crystal  symmetry  case  method  result  experimental value
W2NiBe2Si  C2/m  pH: 7  a Pourbaix diagram (r2SCAN, with tabulated energies of ions and oxides)  Pourbaix decomposition energy at pH 7 and 1.23 V 6.23 eV/atom; proportion of atoms other than O and H forming aqueous or gaseous species at 1.23 V and pH 7 50 %; Pilling–Bedworth ratio for the O-containing solids formed at pH 7 and 1.23 V 1.1  -
GaCr3S6  R3  -  r²SCAN  theoretical density 4.00 g/cm³; signed distance to the hull of all other phases (positive above) 64 meV/atom; cohesive energy 4.03 eV/atom  -
Cu2ZnSnS4  I-4  -  HSE  calculated band-gap energy 1.4 eV  -
TlNi2Se2  I4/mmm  -  r²SCAN  theoretical density 7.88 g/cm³; signed distance to the hull of all other phases (positive above) 39 meV/atom; cohesive energy 3.60 eV/atom; DOS at E_F 0.51 per eV per atom  -
chalcopyrite MgSiP2  -  -  derived from the RPA on formation and cohesion (on PBEsol's orbitals)  RPA formation energy per P atom -1.05 eV  -
PrMgIrSn  F-43m  -  r²SCAN  theoretical density 9.60 g/cm³; signed distance to the hull of all other phases (positive above) 237 meV/atom  -
Tl3AsS3  R3c  -  HSE  calculated lowest direct bandgap 1.96 eV  -
Na2MoSiF6  Fm-3m  -  r2SCAN+U  E_f -2.4 eV/atom  -
Mg3B2N4  P2/c  -  HSE  calculated lowest direct bandgap 4.15 eV  -
NaMnCl3  Pnma  -  r2SCAN+U  volume per atom 22 Å^3/atom  NaMnCl3 (R-3): volume 23.36 Å³/atom (diffraction)
V4HO5  P2/c  -  r2SCAN+U  theoretical density 4.69 g/cm³; signed distance to the hull of all other phases (positive above) 49 meV/atom  -
Gd4B3C4  P2/m  -  r²SCAN  volume per atom 14 Å^3/atom  Gd4B3C4 (P-1): volume 14.27 Å³/atom (293 K, diffraction)
LiAuF6  P-31c  -  r²SCAN  theoretical density 5.48 g/cm³; signed distance to the hull of all other phases (positive above) 7 meV/atom; cohesive energy 2.91 eV/atom  -
Li2Mn2O5  C2  -  r2SCAN+U  E_f -2.1 eV/atom  -
TlYS2  R-3m  -  HSE  net spin moment 0.0 μB/atom  -
TlAg5Se3  P4/nbm  -  GGA-PBE  net spin moment 0.0 μB/atom  -